* Sr2HfTiO6 (P4/mmm): r²SCAN cell length a 5.660 Å, c 4.031 Å, density 6.399 g/cm3, avg. NN distance rNN 2.145 Å
* PtCoO2 (R-3m): MACE-MPA-0 (machine-learned potential) mean atomic volume 10.9 Å^3/atom
* rhombohedral Ag2MgC2O6 (R-3), cell parameters taken from Na2MgC2O6: GGA-PBEsol lowest zone-center optical phonon frequency (negative if imaginary) 71.10 cm^-1, orientationally averaged electronic relative permittivity εr,∞ 3.788, long-wavelength index of refraction (isotropic average) 1.946
* CrPtO2 (C2/m), +2% biaxial strain in the (010) plane, other dimensions held: GGA-PBEsol (remark: doubtful: the average over energy may be far from the value at the Fermi level itself, and can even change the other way) mean density of states in a window of roughly ±0.4 eV centred on EF 0.211 states/eV per atom
* trigonal CdHgS2 (P3m1): GGA-PBEsol E_f -0.39 eV/atom
* wurtzite CuI (P6_3mc): GGA-PBE (remark: without LO-TO splitting) highest phonon wavenumber at q = 0 (without LO–TO splitting) 136 cm^-1 [lab value: CuI (F-43m): highest zone-centre phonon 133 cm⁻¹ (single crystal, 80 K, Raman)]
* Co4Fe2InGe (P4/nmm): WC largest single-site spin moment (m_max) 2.840 μB
* PtCu3 (Pm-3m), at 7.5 GPa: MEAM (force field) mean atomic volume 12.2 Å^3/atom